Simulation summary

Sr$_{6}$IrN (C2/m) was studied in r²SCAN+rVV10 (remark: metallic, and in good metals electrons carry most of the heat), where its Pugh ratio (K/G) equals 1.64, its longitudinal wave velocity equals 3.06 km/s, its transverse elastic wave velocity v$_{t}$ equals 1.77 km/s, its Debye-averaged speed of sound equals 1.97 km/s, its Debye characteristic temperature equals 175 K and its minimum lattice contribution to the thermal conductivity equals 0.33 W/m-K.
Ni$_{7}$PtSi$_{8}$ (P$\bar{1}$) was studied in r2SCAN, where its elastic stiffness constant C$_{11}$ equals 323 GPa, its elastic stiffness constant C$_{12}$ equals 53.7 GPa, its elastic stiffness constant C$_{13}$ equals 159 GPa, its elastic stiffness constant C$_{22}$ equals 333 GPa, its elastic stiffness constant C$_{23}$ equals 166 GPa and its elastic stiffness constant C$_{33}$ equals 235 GPa.
Within r²SCAN+rVV10, BaAc$_{2}$MnS$_{5}$ (I4/mcm) is found to have an Ac 5f-band center vs. VBM (occupied states) of -2.86 eV, a S 3p orbital occupancy per atom of 4.9 and a S 3p-band center vs. VBM (occupied states) of -2.30 eV.
La$_{3}$Rh$_{9}$B$_{2}$As (P$\bar{3}$m1) was studied in r2SCAN, where its bulk modulus K equals 162 GPa.
HfIr$_{2}$Pd (P4/mmm) was studied in r2SCAN, where its mean ε2 over 800–2500 nm (interband only, no Drude term) equals 33.
Within r2SCAN, Sr$_{2}$Ni$_{3}$GaGe$_{4}$ (P$\bar{4}$m2) is found to have a cell volume per atom of 17.9 Å3/atom.
Within r²SCAN+rVV10, C13H12F3IN2 (P-1) is found to have a hole eff. mass (12° from [01$\bar{1}$]) of 10 m0 and a hole effective mass m$_{h}$* at 14° from [100] of 21 m0.
Mn$_{2}$AsTe (P$\bar{6}$m2) was studied in r2SCAN, where its As quadrupolar coupling magnitude equals 25.8 MHz, its frequency of the uppermost As NQR line equals 12.9 MHz, its electric field gradient V$_{zz}$ at Te equals 9.12 ×10²¹ V/m² and its η$_{Q}$(Te) equals 0.72.
Within r²SCAN+rVV10, chromium(VI) oxide (Pmc2$_{1}$) is found to have an electric field gradient V$_{zz}$ at Cr of 5.51 ×10²¹ V/m², a η$_{Q}$(Cr) of 0.08, a Cr quadrupolar coupling magnitude of 20.0 MHz and a frequency of the uppermost Cr NQR line of 10.0 MHz.
Ca$_{2}$Pt$_{4}$GaGe$_{3}$ (P$\bar{4}$m2) was studied in r2SCAN, where its CIELAB lightness L* equals 83, its CIELAB a* (+ red, − green) equals -1, its yellowness (b*) equals 12 and its colour coordinate C* (CIELAB) equals 12.
Within HSE06, ordered Hg$_{0.8}$Cd$_{0.2}$Te (P3m1) is found to have a calculated min. direct gap of 0.18 eV and a calculated fundamental gap including spin–orbit effects of 0.00 eV. When Hg0.8Cd0.2Te (alloy, F-43m) is measured, the band gap is 0.15 eV (295 K, standard empirical value).
Within r2SCAN, MgNiGa$_{6}$ (R$\bar{3}$m) is found to have a dip position in the reflection spectrum of 630 nm and a minimum reflectance of the dip of 65 %.
Within r²SCAN+rVV10, NpO2F2 (R-3m) is found to have an unsigned on-site spin magnetic moment (Np, w/ SOC) of 0.69 μB.
Within r2SCAN, AgGaO(SeO$_{4}$) (C2/c) is found to have an elastic stiffness constant C$_{46}$ of 2.8 GPa.
Within r2SCAN, ZrPd$_{12}$Al$_{3}$ (P4/mmm) is found to have a Drude plasma energy ħΩ_p of 3.58 eV, a root mean square (RMS) electron velocity on the Fermi surface of 3.42 ×10⁵ m/s, a bulk resistivity × electron mean free path of 15.6 ×10⁻¹⁶ Ω m², an ω$_{p}$,min of 2.47 eV, a maximum plasma frequency of 4.03 eV and a ρλ along the most favorable axis of 13.1 ×10⁻¹⁶ Ω m².
Within r2SCAN, Sc$_{2}$FePt$_{9}$ (P4/mmm) is found to have a g(E$_{F}$) of 0.62 per eV per atom.